Calculated properties

[DFT (r2SCAN)] ZrTiTe3 in P21/m: a = 7.195 Å, b-axis length = 3.965 Å, unit-cell parameter c = 9.905 Å, crystal density = 6.345 g cm⁻³, mean NN distance = 2.808 Å, cell angle beta (conventional cell) = 104.8 degrees
[DFT (r2SCAN)] CdIn2O4 in I41/amd, Nb-for-In substitution, 1 in 8: a = 6.546 Å, unit-cell parameter c = 9.161 Å, average distance from the impurity site to the 6 nearest atoms = 2.086 Å, change in average atomic volume = 0.812 %
[DFT (r2SCAN)] La2CoPdC in P4/mmm, Cd-for-Pd substitution, 1 in 6: a = 5.339 Å, unit-cell parameter c = 3.609 Å, average distance from the impurity site to the 22 nearest atoms = 3.728 Å, change in average atomic volume = 1.102 %
[DFT (r2SCAN)] MnBiSe2I in C2/m, Si substituting for Bi, 16.7% Si (remark: not the ground state): a = 13.54 Å, b-axis length = 4.070 Å, unit-cell parameter c = 10.26 Å, average distance from the impurity site to the 5 nearest atoms = 2.795 Å, change in average atomic volume = -0.161 %
[DFT (r2SCAN)] MgCd3Se2Te2 in Amm2: a = 4.477 Å, b-axis length = 8.936 Å, unit-cell parameter c = 12.56 Å
[DFT (r2SCAN)] ZnWO4 in P2/c, Sc-for-Zn substitution, 12.5% Sc: a = 4.692 Å, b-axis length = 5.724 Å, unit-cell parameter c = 4.933 Å, average distance from the impurity site to the 6 nearest atoms = 2.108 Å, change in average atomic volume = 0.772 %
[DFT (r2SCAN)] CrB-type TaB, Nb-for-Ta substitution, 25% Nb: a = 3.283 Å, b-axis length = 8.701 Å, unit-cell parameter c = 3.157 Å, average distance from the impurity site to the 7 nearest atoms = 2.430 Å, change in average atomic volume = 0.416 %
[DFT-PBEsol] FeCo5Pt6 in P4/mmm, Mn substituting for Co (site 2 of 3), 10% Mn: a = 2.665 Å, unit-cell parameter c = 22.14 Å, average distance from the impurity site to the 12 nearest atoms = 2.664 Å, change in average atomic volume = 0.662 %
[DFT (r2SCAN)] HgZnS2 in P-4m2, P substituting for S, 1 in 16: a = 3.954 Å, unit-cell parameter c = 5.767 Å, average distance from the impurity site to the 4 nearest atoms = 2.375 Å, change in average atomic volume = -0.105 %
[DFT (r2SCAN)] Ru2Al3 in I4/mmm, Nb substituting for Ru, 1 in 10: a = 3.098 Å, unit-cell parameter c = 14.45 Å, average distance from the impurity site to the 14 nearest atoms = 2.854 Å, change in average atomic volume = 2.532 %
[r²SCAN+D3(BJ)] Zr2Sn2S7Se in P3m1: a = 3.686 Å, unit-cell parameter c = 23.73 Å
[DFT-PBEsol] K4PbF6 in R-3c: a = 10.65 Å, unit-cell parameter c = 13.06 Å
[DFT (r2SCAN)] RuPdAs in F-43m: a = 5.747 Å, crystal density = 9.884 g cm⁻³, mean NN distance = 2.488 Å, As–neighbour distance averaged over the 8 closest atoms = 2.488 Å
[hybrid DFT (HSE06)] BaCaMgTe3 in Cmcm: a = 4.613 Å, b-axis length = 15.31 Å, unit-cell parameter c = 11.86 Å
[DFT-PBEsol] Cs2NaScH6, (110) film, about 9 Å thick: a = 6.273 Å, b-axis length = 8.871 Å, vertical distance between the top and bottom atoms = 8.694 Å
[DFT (r2SCAN)] TiW7 in Im-3m: a = 6.325 Å
[DFT (r2SCAN)] Ag3BiSe4 in I-42m, Na-for-Ag substitution (site 1 of 2), 1 in 12: a = 6.192 Å, unit-cell parameter c = 11.97 Å, average distance from the impurity site to the 4 nearest atoms = 2.827 Å, change in average atomic volume = 1.247 %
[DFT (r2SCAN)] hexagonal perovskite Ba5Ta4O15: a = 5.800 Å, unit-cell parameter c = 11.85 Å [expt.: a = 5.79, c = 11.802 Å (powder XRD)]
[r²SCAN+rVV10] Hf3PtS8 in P-3m1, Ga-for-Pt substitution, 1 in 4: a = 3.601 Å, unit-cell parameter c = 22.79 Å, average distance from the impurity site to the 6 nearest atoms = 2.472 Å, change in average atomic volume = -0.262 %
[DFT (r2SCAN)] PdGa5 in I4/mcm, Au substituting for Pd, 1 in 4: a = 6.456 Å, unit-cell parameter c = 9.987 Å, average distance from the impurity site to the 10 nearest atoms = 2.726 Å, change in average atomic volume = 1.595 %
[DFT (r2SCAN)] Au4In2SnSb in I4/mmm: a = 5.658 Å, unit-cell parameter c = 11.50 Å, crystal density = 11.35 g cm⁻³, mean NN distance = 2.829 Å, shortest interatomic distance = 2.829 Å
[DFT (r2SCAN)] ZrSn3S4Se4 in C2/m, Te-for-S substitution (next to 2 Sn and 1 Zr), 1 in 8: a = 13.11 Å, b-axis length = 7.590 Å, unit-cell parameter c = 7.693 Å, average distance from the impurity site to the 3 nearest atoms = 2.909 Å, change in average atomic volume = 2.682 %
[rVV10] NbSe2 in P-6m2, Si-for-Se substitution (site 4 of 4), 1 in 24: a = 3.530 Å, unit-cell parameter c = 25.46 Å, average distance from the impurity site to the 3 nearest atoms = 2.543 Å, change in average atomic volume = 1.195 %
[DFT-PBEsol] In2AlSb3 in Cmc21: a = 5.889 Å, b-axis length = 6.157 Å, unit-cell parameter c = 16.94 Å, crystal density = 6.726 g cm⁻³, mean NN distance = 2.918 Å, shortest interatomic distance = 2.845 Å
[DFT (r2SCAN)] NiB2O4 in C2/c (remark: not the ground state): a = 9.252 Å, b-axis length = 5.510 Å, unit-cell parameter c = 4.418 Å, cell angle beta (conventional cell) = 108.4 degrees [expt.: a = 9.246, b = 5.523, c = 4.429 Å (diffraction structure determination, on the paper's own axes)]
[DFT (r2SCAN)] rock salt CdTe in Fm-3m: a = 6.087 Å, crystal density = 7.070 g cm⁻³, mean NN distance = 3.043 Å, Cd–neighbour distance averaged over the 6 closest atoms = 3.043 Å [expt.: CdTe (phase not stated): density = 5.87 g/cm³ (4 K)]
[r²SCAN+D3(BJ)] 2H-WSe2: a = 3.297 Å, unit-cell parameter c = 13.07 Å [expt.: a = 3.28, c = 12.98 Å (hexagonal)]
[r²SCAN+D3(BJ)] GaS2 in P-1, Si-for-Ga substitution, 1 in 12: a = 3.746 Å, b-axis length = 4.994 Å, unit-cell parameter c = 7.441 Å, average distance from the impurity site to the 4 nearest atoms = 2.164 Å, change in average atomic volume = 0.502 %
[hybrid DFT (HSE06)] wolframite-type GaTaO4, Ir-for-Ta substitution, 1 in 4: a = 4.562 Å, b-axis length = 5.548 Å, unit-cell parameter c = 4.982 Å, average distance from the impurity site to the 6 nearest atoms = 1.961 Å, change in average atomic volume = -0.779 %
[DFT (r2SCAN)] NiAs-type NbS in P63/mmc, Sb substituting for Nb, 1 in 24: a = 3.316 Å, unit-cell parameter c = 6.676 Å, average distance from the impurity site to the 6 nearest atoms = 2.660 Å, change in average atomic volume = 1.834 %
[DFT (r2SCAN)] InGaAl4Sb6 in Pm, Pb-for-In substitution, 1 in 4: a = 7.663 Å, b-axis length = 4.408 Å, unit-cell parameter c = 10.83 Å, average distance from the impurity site to the 4 nearest atoms = 2.931 Å, change in average atomic volume = 0.860 %
[DFT (r2SCAN)] TiAl3 in I4/mmm, vanadium-for-Ti substitution (site 1 of 2), 12.5% V: a = 3.845 Å, unit-cell parameter c = 33.45 Å, average distance from the impurity site to the 12 nearest atoms = 2.775 Å, change in average atomic volume = -0.902 %